We ran GW (G0W0@PBE) on ordered In0.25Ga0.75P in R3m and found that its computed bandgap is 1.7 eV.

When perovskite KZnF3 in Pm-3m is calculated with HSE06@PBE, the computed bandgap is 6.3 eV.

When Pb2Sn2Se3S in I4/mmm (at 0.5 GPa) is calculated with HSE06, the computed bandgap is 0.0 eV.

We ran LDA+U on MgSn2O5 in Cmcm and found that its computed bandgap is 1.9 eV.

When GeBi4Te7 in P-3m1 (-1.5% biaxial strain in the (0001) plane) is calculated with r2SCAN, the computed bandgap is 0.8 eV. Measurements on unstrained GeBi4Te7 (P-3m1) find a band gap of 0.21 eV (powder, temperature dependence of resistivity in the intrinsic region).

When MnFeNi2 in C2/m (+2% uniaxial strain along [100], other dimensions held) is calculated with PBE (remark: not the ground state), the computed bandgap is 0.0 eV.

We ran HSE06@PBE on ordered SnS1.75Se0.25 in Pm and found that its computed bandgap is 1.6 eV.

When α-cristobalite SiO2 is calculated with HSE06, the computed bandgap is 7.5 eV. Measurements on SiO2 (phase not stated) find a band gap of 9.0 eV (300 K).

We ran PBEsol on InP (+2.4% biaxial strain in the (001) plane, other dimensions held) and found that its computed bandgap is 0.2 eV. Measurements on unstrained InP (zincblende, F-43m) find a band gap of 1.34 eV (300 K, direct).

We ran GFN1-xTB (tight binding) on GaB7P8 in Pmm2 and found that its computed bandgap is 0.0 eV.

When Pb2ZrTiO6 in Pmm2 (-1.6% biaxial strain in the (001) plane) is calculated with WC, the computed bandgap is 2.3 eV.

We ran PBE0@PBE on an ultrathin sheet of ordered HfSe1.5S0.5 (+0.8% uniaxial strain along a shortest lattice vector) and found that its computed bandgap is 2.0 eV.